Calculated properties

Al<sub>2</sub>Ga<sub>3</sub>P<sub>4</sub>Sb (No. 160), (11-20) biaxial strain, ε = -1.5% by DFT (r2SCAN) -> average volume per atom 21.4 Å^3/atom
Cu3Au-type Ir<sub>3</sub>Nb by hybrid DFT (HSE06) -> heat of formation -0.79 eV/atom
NiAsO2 (P1), spins ferromagnetic by DFT (r2SCAN) -> net magnetization 0.25 Bohr magnetons per atom
CoMn<sub>5</sub> (No. 47) by TPSS (remark: doubtful: it includes the strain energy of another functional's geometry) -> heat of formation 0.07 eV/atom
NbO<sub>4</sub>Y (No. 141) by DFT (r2SCAN) -> computed lowest direct bandgap 4.585 eV [measured: NbO4Y (monoclinic fergusonite, C2/c): band gap = 4.55 eV (powder, UV-vis diffuse reflectance)]
CdCoRuV (No. 99) by DFT (PBEsol) -> compression modulus 188 GPa
Fe<sub>4</sub>Mn<sub>4</sub>Pt (No. 139) by DFT (r2SCAN) -> net magnetization 3.04 Bohr magnetons per atom
NiTa<sub>3</sub> (No. 223), keeping the Ta<sub>3</sub>Pd lattice by SevenNet-0 (machine-learned potential) -> arithmetic mean of the Voigt and Reuss shear moduli 31.58 GPa, Young's modulus E in the Hill approximation 88.64 GPa, second-order elastic constant C<sub>11</sub> 231.9 GPa, second-order elastic constant C<sub>12</sub> 113.7 GPa, second-order elastic constant C<sub>44</sub> 20.18 GPa, Voigt-Reuss-Hill Poisson ratio ν<sub>VRH</sub> 0.404
AuInSn<sub>4</sub> (No. 119) by LAK -> computed bandgap energy 0.00 eV
CoNi<sub>2</sub>Ru (No. 44), uniaxially strained by -1.5% along [001] by DFT (PBEsol) -> electronic DOS in a window of about ±0.2 eV centered on the Fermi energy 1.552 states/eV per atom, mean magnitude of the group velocity on the Fermi surface 2.150 10⁵ m/s, spin polarisation of the electronic states near the Fermi level -8.91 %, largest local magnetic moment (spin contribution) 1.480 μ_B, E(ε) − E(0) 2.728 meV per atom, stress along the uniaxial loading direction (positive for tension) -4.592 GPa
Co<sub>3</sub>Ga<sub>9</sub>Pr<sub>2</sub> (No. 63) by DFT (PBE) -> heat of formation -0.45 eV/atom
LiLuNiPb (No. 216), +1.5% equibiaxial strain in (001), other strain components zero by MACE-MPA-0+D3(BJ) (machine-learned potential) -> E(ε) − E(0) 5.436 meV per atom, mean in-plane stress σ<sub>∥</sub> (positive = tensile) 3.315 GPa